We ran r2SCAN+D3(BJ) on trigonal NbSeS (space group No. 164) and found that its atomic volume is 20.8 Å³/atom. When tetragonal Ni$_{2}$PdCoFe$_{6}$ (space group No. 99) (+3% uniaxial deformation along [100]) is calculated with PBEsol, the magnetic moment per atom is 1.93 μB/atom. When monoclinic Cr$_{9}$Ti$_{3}$Si$_{4}$ (space group No. 6) is calculated with PBE, the atomic volume is 12.3 Å³/atom. We ran PET-MAD-S 1.6 (machine-learned potential) on rhombohedral MoTa$_{3}$O$_{6}$ (space group No. 146) (+1% uniaxial deformation along [0001]) and found that its atomic volume is 11.3 Å³/atom. In the lab, CdTe (F-43m) at ambient pressure shows a highest zone-centre phonon of 141 cm⁻¹ (Raman scattering). We ran Stillinger-Weber (force field) on wurtzite cadmium telluride (under an applied pressure of 1.5 GPa) (remark: without LO-TO splitting) and found that its highest phonon wavenumber at q = 0 (without LO–TO splitting) is 210 cm^-1. We ran PBEsol on trigonal Mo$_{2}$SSe$_{2}$Te (space group No. 156) (biaxially strained by +1.5% in the (0001) plane) (remark: doubtful: the gap is so narrow that the bands may be inverted) and found that its electron effective mass m* is 0.63 m_0. We ran PBE on tetragonal AlZnMn$_{6}$C$_{2}$ (space group No. 123) and found that its magnetic moment per atom is 0.92 μB/atom. When Ti7C3N4 (space group R3m) (-0.75% biaxial strain in the (11-20) plane) is calculated with PET-MAD-S 1.6 (machine-learned potential), the atomic volume is 9.7 Å³/atom. We ran PBE on HgCd7S6Se2 (space group Cm) and found that its formation energy from the elements is -0.59 eV per atom. In experiments on unstrained SrTiO3 (I4/mcm), a = 5.507, c = 7.796 Å (50 K). In experiments on unstrained SrTiO3 (Pm-3m), the density is 5.13 g/cm³ (specific gravity). We ran PBE on tetragonal SrTiO3 (space group I4/mcm) (-3.6% biaxial strain in the (001) plane) and found that its unit-cell edge length a is 5.363 angstrom, its c lattice constant is 8.134 angstrom, its ρ$_{calc}$ is 5.208 g/cm³, its average nearest-neighbor distance is 2.075 angstrom, its distance from strontium to the closest atom in its first coordination shell is 2.578 angstrom and its distance from strontium to the furthest atom in its first coordination sphere is 3.002 angstrom. We ran LDA on Zn2SO4 (space group P2/c) (+0.75% biaxial strain in the (001) plane) and found that its hole effective mass (harmonic mean over directions) is 0.628 m_0, its energy difference ΔE with respect to the unstrained lattice is 0.426 meV/atom and its half-trace of the in-plane stress tensor (compression negative) is 0.629 GPa. When trigonal Re$_{2}$BiCsO$_{8}$ (space group No. 164) (biaxially strained by -1.5% in the (0001) plane) is calculated with r2SCAN, the atomic volume is 21.7 Å³/atom. When LiTl2InF6 (space group Fm-3m) is calculated with PBE, the lowest ω$_{opt}$(Γ) (< 0 if imaginary) is 44.75 cm^-1, the average high-frequency dielectric constant is 3.073, the direction-averaged n(0) is 1.753 and the birefringence n$_{∥}$ − n$_{⊥}$ relative to the optic axis is 0.000. When Ga3Te2S (space group I4/mmm) (at 3 GPa) is calculated with PBEsol, the density of electronic states g(E) within roughly 0.2 eV on either side of the Fermi level is 0.393 states/eV per atom. We ran PBEsol on orthorhombic NiMnCoFe (space group No. 47) (lattice fixed to that of FeCoPtNi) and found that its average nearest-neighbor distance is 2.543 angstrom and its ⟨d$_{NN}$⟩ (Mn site, 12-fold coordination) is 2.564 angstrom. As measured, InTe (I4/mcm) has a band gap of 0.22 eV (polycrystal, optical absorption). We ran PBE+D3(BJ) on hexagonal indium monotelluride (space group No. 187) and found that its calculated min. direct gap is 0.189 eV.